[HSE06+D3] NaLi2SF (P4/mmm): calculated smallest direct band-gap energy E_g,dir = 5.10 eV, crystal density = 2.33 g/cm^3, energy above the lowest-energy combination of other phases = 141 meV/atom
[HSE06 hybrid DFT] Cd₇Se₆Br₂ (P4̄m2): calculated smallest direct band-gap energy E_g,dir = 1.79 eV
[r2SCAN meta-GGA] vanadium(V) oxide (Fdd2): calculated smallest direct band-gap energy E_g,dir = 3.06 eV; vs experiment: V2O5 (Pmmn): smallest direct gap 2.3 eV (powder, diffuse reflectance)
[HSE06 hybrid DFT] Na₂InBr₃ (Immm): calculated smallest direct band-gap energy E_g,dir = 3.02 eV
[HSE06 hybrid DFT] NaAuSe (Pnma): calculated smallest direct band-gap energy E_g,dir = 2.62 eV, calculated energy gap including spin-orbit interaction = 2.28 eV
[HSE06 hybrid DFT] SrLuCuTe₃ (Cmcm): calculated smallest direct band-gap energy E_g,dir = 1.52 eV
[HSE06 hybrid DFT] Rb₂AgSbI₆ (R3̄): calculated smallest direct band-gap energy E_g,dir = 2.29 eV
[HSE06 hybrid DFT] Hf2NbHS6 (P63/mmc): calculated smallest direct band-gap energy E_g,dir = 2.13 eV
[HSE06 hybrid DFT] LiAgI₂ (P4/mmm): calculated smallest direct band-gap energy E_g,dir = 3.20 eV
[HSE06 hybrid DFT] CaCl2 (I4/m): calculated smallest direct band-gap energy E_g,dir = 7.19 eV, crystal density = 1.77 g/cm^3, energy above the lowest-energy combination of other phases = 5 meV/atom; vs experiment: CaCl2 (Pnnm): band gap 10.5 eV (single crystal, XPS and quantum yield), density 2.1 g/cm³ (298 K)
[HSE06 hybrid DFT] BiSbO2I2 (Pmma): calculated smallest direct band-gap energy E_g,dir = 2.48 eV
[r2SCAN meta-GGA] Rb₂GeCl₂F₄ (I4/mmm): calculated smallest direct band-gap energy E_g,dir = 5.14 eV
[r2SCAN meta-GGA] MgSnN2 (I-42d): calculated smallest direct band-gap energy E_g,dir = 1.49 eV; vs experiment: MgSnN2 (alloy, Fm-3m): band gap 2.3 eV
[HSE06+D3] CdIBr (Pmc2₁): calculated smallest direct band-gap energy E_g,dir = 3.40 eV, crystal density = 4.92 g/cm^3, energy above the lowest-energy combination of other phases = 59 meV/atom
[HSE06 hybrid DFT] TlLuSe2 (R-3m): calculated smallest direct band-gap energy E_g,dir = 2.50 eV
[r2SCAN meta-GGA] ZnIn2SiP4 (I-42m): calculated smallest direct band-gap energy E_g,dir = 1.89 eV
[r2SCAN+rVV10] TlInCl₂ (P2₁/m): calculated smallest direct band-gap energy E_g,dir = 1.92 eV
[HSE06 hybrid DFT] YTiO₃Cl (C2/m): calculated smallest direct band-gap energy E_g,dir = 4.95 eV
[HSE06 hybrid DFT] RbAuCl₃ (C2/m): calculated smallest direct band-gap energy E_g,dir = 1.22 eV
[r2SCAN meta-GGA] Sm2O2(SO4) (C2/c) (remark: 4f levels left out): calculated smallest direct band-gap energy E_g,dir = 5.97 eV
[HSE06 hybrid DFT] Rb₂WN₂F₂ (Fmm2): calculated smallest direct band-gap energy E_g,dir = 3.13 eV, calculated energy gap including spin-orbit interaction = 1.30 eV
[HSE06 hybrid DFT] GaAlS₂ (P3m1): calculated smallest direct band-gap energy E_g,dir = 2.96 eV
[r2SCAN+rVV10] Hg₃S₂I₂ (Imma): calculated smallest direct band-gap energy E_g,dir = 1.90 eV
[HSE06 hybrid DFT] BaIn2Te4 (Ama2): calculated smallest direct band-gap energy E_g,dir = 2.23 eV